Formula, Space group, Case, Method, Calculated direct band gap [eV], expt.
SrAg2S2, "I4/mmm, tetragonal", -, HSE06, 1.710, -
4H-SnS2, P63mc, +3% biaxial strain in the (0001) plane, PBEsol+D3, 1.095, unstrained SnS2 (P-3m1): smallest direct gap 2.88 eV (optical measurement)
Bi2OSe2, "C2/m, monoclinic", -, HISS, 1.717, -
BaNiO3, P63mc, -, HISS+SOC, 3.691, -
In2P2S2Te5Se, "P1, triclinic", under uniaxial strain of +1% in the [010] direction, DD-RSH-CAM, 1.547, -
SrCaCdS3, C2/c, on the lattice of SrCaMgS3, LDA, 2.215, -
GaAl2N3, "P-3m1, trigonal", -, PBEsol, 3.917, "GaAl2N3 (alloy, P63mc): band gap 4.87 eV (film, optical transmittance and reflectance)"
MgZnTe2, "R3m, rhombohedral", biaxially strained by +0.75% in the (0001) plane, DD-r²SCANH, 2.519, -